BiSeI (space group P21/m), +1% biaxial strain in the (100) plane, other dimensions held | HSE06+D3(BJ) | calculated smallest direct gap: 2.136 eV [experiment: BiSeI (Pnma): smallest direct gap 1.39 eV (film, room-temperature photoluminescence peak)]